{"compound": "cubic indium(III) nitride", "method": "HSE06", "theoretical minimum direct band gap [eV]": 0.382, "expt.": "band gap = 0.61 eV (zincblende, direct)"}
{"compound": "Sn2Pb4Se3Te3", "space_group": "Cm, No. 8", "method": "PBEsol", "remark": "doubtful: the gap is so narrow that the bands may be crossed or inverted", "theoretical minimum direct band gap [eV]": 0.177}
{"compound": "CaSrSn2O6", "space_group": "Amm2, No. 38", "method": "RPBE", "theoretical minimum direct band gap [eV]": 2.314}
{"compound": "CdMg5Te6", "space_group": "C2, No. 5", "system": "-1% uniaxial strain along [010]", "method": "HSE06@PBE", "theoretical minimum direct band gap [eV]": 1.787}
{"compound": "Cd4Zn2S5Te", "space_group": "P3m1, No. 156", "method": "PBEsol+D3", "theoretical minimum direct band gap [eV]": 0.374}
{"compound": "Sr2CdTeO6", "space_group": "C2/m", "method": "PBE0@PBE", "theoretical minimum direct band gap [eV]": 3.992, "expt.": "Sr2CdTeO6 (P21/c): band gap = 3.8 eV (powder, diffuse reflectance)"}
{"compound": "Lu8O8STe3", "space_group": "P4/mmm, No. 123", "method": "PBEsol", "theoretical minimum direct band gap [eV]": 1.198}
{"compound": "W3MoSe5Te3", "space_group": "P3m1, No. 156", "system": "-0.5% biaxial strain in the (0001) plane", "method": "rev-vdW-DF2", "theoretical minimum direct band gap [eV]": 0.273}
{"compound": "Pb3Se2Te", "space_group": "C2/m, No. 12", "system": "+2% biaxial strain in the (001) plane", "method": "PBE", "theoretical minimum direct band gap [eV]": 0.508}
{"compound": "CaPdBr6", "space_group": "R-3", "method": "PBE", "theoretical minimum direct band gap [eV]": 0.758}
{"compound": "InGaO3", "space_group": "Cm, No. 8", "system": "-2% uniaxial strain along [010]", "method": "HSEsol", "theoretical minimum direct band gap [eV]": 2.859, "expt.": "unstrained InGaO3 (β-Ga2O3 type, C2/m): band gap = 3.3 eV (approximate)"}
{"compound": "GeSiN2O", "space_group": "P21", "method": "HSE06@PBE", "theoretical minimum direct band gap [eV]": 5.416}
{"compound": "ZrCl4", "space_group": "P2/c", "system": "+2.25% shear strain between [010] and [001]", "method": "PBEsol", "theoretical minimum direct band gap [eV]": 3.528}
{"compound": "ordered In0.25Sc0.75N", "space_group": "Pmmn, No. 59", "method": "LDA", "theoretical minimum direct band gap [eV]": 1.434}
{"compound": "In2AlP3", "space_group": "P3m1, No. 156", "method": "PBE", "theoretical minimum direct band gap [eV]": 1.066}
{"compound": "La4O3S3", "space_group": "P2/m", "system": "at 6 GPa", "method": "PBEsol+D3(BJ)", "theoretical minimum direct band gap [eV]": 1.089}
{"compound": "HfSSe", "space_group": "P63mc, No. 186", "system": "at 1 GPa", "method": "r2SCAN+rVV10", "theoretical minimum direct band gap [eV]": 1.090}
{"compound": "InGa5Sc2N8", "space_group": "P-42m, No. 111", "method": "PBE", "theoretical minimum direct band gap [eV]": 2.099}
{"compound": "ordered W0.5Mo0.5Se2", "system": "2D slab, +3.6% uniaxial strain in its plane, at right angles to a shortest lattice vector", "method": "HSE06", "theoretical minimum direct band gap [eV]": 1.911}
{"compound": "CSiO4", "space_group": "F-43m", "method": "PBE", "theoretical minimum direct band gap [eV]": 5.862}
{"compound": "ordered Sc0.5Al0.5N", "space_group": "C2/m, No. 12", "method": "PBEsol0", "theoretical minimum direct band gap [eV]": 4.150}
{"compound": "NaH4BO4", "space_group": "P21/c", "system": "at 0.5 GPa", "method": "r2SCAN+rVV10", "theoretical minimum direct band gap [eV]": 5.668}
{"compound": "ordered MoSe1.5S0.5", "system": "2D slab", "method": "HSE06@PBE", "theoretical minimum direct band gap [eV]": 1.959}
{"compound": "GeSi5C6", "space_group": "P3m1, No. 156", "system": "on the lattice of SnSi5C6", "method": "HSE06@PBE", "theoretical minimum direct band gap [eV]": 4.089}